Formula & Symmetry & System & Theory & Remark & Result & lab value \\
\hline
perovskite barium stannate & - & neutral tin monovacancy (V_Sn), 40-atom cell, chemical potentials of the pure elements & PBE+D3(BJ) & doubtful: it includes the strain energy of another functional's geometry & energy of formation 10.10 eV & - \\
CaY2Te3Se & Pm & - & PBEsol & - & average volume per atom 31.4 Å³/atom & - \\
CdI2-type H2ZnO2 & - & - & PBE+D4 & - & average volume per atom 8.1 Å³/atom & H2ZnO2 (P212121): volume = 10.69 Å³/atom (diffraction) \\
cerussite (lead carbonate) & Pnma & (001) face, 4.3 Å thick film & PET-MAD-S 1.6 (machine-learned potential) & - & surface energy 0.32 J/m^2 & - \\
GaAlP2 & Pm & neutral Ga vacancy (site 3 of 3), 24-atom cell & PBEsol & doubtful & total magnetic moment per cell 0.102 Bohr magnetons; max. atomic spin moment m_s 0.022 Bohr magnetons & - \\
magnesium tantalate (MgTa2O6) & Amm2 & - & PBEsol & - & Debye temperature from elastic wave velocities 236.6 K & - \\
zinc telluride (ZnTe) & P6_3mc & (10-10) face, 3.7 Å thick film & LDA & doubtful: it includes the strain energy of another functional's geometry & surface energy 0.41 J/m^2 & ZnTe (F-43m): surface energy = 0.56 J/m² ((110) face, fracture energy, fracture experiments) \\
ruthenium dioxide (RuO2) & P4_2/mnm & - & PBEsol & - & average volume per atom 10.3 Å³/atom & volume = 10.46 Å³/atom (diffraction) \\
1T-NbS2 & P-3m1 & - & optB88-vdW & - & average DOS within approximately ±0.4 eV of the Fermi level 0.554 states/eV per atom; highest Γ-point phonon frequency of the simulation cell 382.6 1/cm & - \\
InSb3Se3Te3 & - & isolated sheet & PBEsol & - & a 4.118 Å; lattice parameter b 7.099 Å; average nearest-neighbor distance 2.835 Å; height difference Δz between the highest and lowest atoms 7.240 Å; average distance d_avg from Te to the 3 nearest atoms 3.033 Å & - \\
ordered Sn0.5Si0.5O2 & Cmmm & (010) face, 12.9 Å thick film & PBE & doubtful: it includes the strain energy of another functional's geometry & surface energy 1.04 J/m^2 & - \\
Ga4AlP4As & Imm2 & (100) face, 5.8 Å thick film & PBEsol & - & theoretical E_g 0.24 eV & - \\
tetragonal bismuth oxybromide & P4/nmm & neutral interstitial oxygen (O_i), 24-atom cell, chemical potentials of the pure elements & r2SCAN+D3(BJ) & - & energy of formation 0.82 eV & - \\
CdHgAsI & R3m & (11-20) surface, 4.4 Å film & LDA & - & average nearest-neighbor distance 2.588 Å; film thickness measured between the outermost atomic centers 3.219 Å; shortest interatomic distance d_min 2.515 Å & - \\
HfZrVN3 & P3m1 & - & PET-OMat-S (machine-learned potential) & - & lowest Γ-point phonon frequency excluding acoustic modes (imaginary reported as negative) 114.4 1/cm & - \\
Hf2TiN3 & Immm & (001) face, 18.7 Å thick film & vdW-DF2 & doubtful: it includes the strain energy of another functional's geometry & surface energy 2.40 J/m^2 & - \\
wurtzite cadmium sulfide & - & neutral interstitial cadmium (Cd_i), supercell size: 36 atoms & HSE06 & - & theoretical largest gap near E_F 1.150 eV; max. atomic spin moment m_s 0.000 Bohr magnetons & undoped CdS (P63mc): band gap = 2.4 eV (bulk) \\
4H-silicon carbide & - & (10-10) face, H-passivated thin film, t = 10.7 Å & PBE & - & z_max − z_min of the non-H nuclei in the slab 9.820 Å; closest contact distance among atoms other than hydrogen 1.887 Å & - \\
Ti2HfCN2 & I4/mmm & (110) face, 6.6 Å thick film & PBE & doubtful: it includes the strain energy of another functional's geometry & surface energy 1.27 J/m^2 & - \\
Ti3CN2 & P-3m1 & Hf substituting for Ti (next to 3 C and 3 N), 1 in 12 & PET-OMAD-S (machine-learned potential) & - & substitution energy E_sub 0.28 eV & - \\
CuFeMn2O6 & R3 & neutral Cu vacancy, 40-atom cell & PBEsol & - & total magnetic moment per cell 3 Bohr magnetons; max. atomic spin moment m_s 3.366 Bohr magnetons & - \\
wurtzite aluminum nitride & - & (10-10) face, 5.4 Å thick film & PBEsol & - & IP 5.77 eV & AlN (P63mc): ionisation energy = 9.5 eV (air-exposed epitaxial film, unchanged after sputter and anneal, synchrotron ARUPS) \\
indium monosulfide (InS) & P-6m2 & isolated sheet, number of layers: 1 & HSEsol & - & theoretical E_g 2.76 eV & bulk InS (Pnnm): band gap = 1.9 eV (single crystal, 300 K, optical measurements) \\
YRu3AlSi & P-6m2 & - & PBE & - & average DOS within approximately ±0.4 eV of the Fermi level 0.931 states/eV per atom & - \\
In3P2As & Imm2 & (010) surface, 6.3 Å film & PW91 & - & theoretical minimum direct band gap 1.041 eV & - \\
Zn9Te8Cl & R3m & long dopant–dopant distance & MACE-MPA-0 (machine-learned potential) & - & pair association energy (negative favors association) 0.314 eV & - \\
LiPt3CdZn3 & P-4m2 & gold atom occupying a lithium lattice site (Au_Li), substitution level 1/4 & PBEsol & - & average DOS within approximately ±0.4 eV of the Fermi level 0.339 states/eV per atom & - \\
Mg2SnGeO6 & R3 & - & PBE0@PBE & - & theoretical largest gap near E_F 5.628 eV; theoretical energy of the lowest unoccupied state relative to the highest occupied state 5.628 eV & - \\
magnesium silver antimonide (MgAgSb) & I-4m2 & neutral magnesium monovacancy (V_Mg), 24-atom supercell at +1.2% (001) epitaxial strain & TPSS & - & average DOS within approximately ±0.4 eV of the Fermi level 0.218 states/eV per atom & - \\
scandium aluminate (ScAlO3) & R3c & (11-20) face, 7.6 Å thick film & PBEsol & - & theoretical minimum direct band gap 3.698 eV & - \\
RuIr & P-6m2 & (11-20) face, 8.1 Å thick film & PW91 & - & WF 4.53 eV & - \\
K4ZnP2 & R-3m & (11-20) surface, 11.3 Å film & PBE & - & IP 2.70 eV & - \\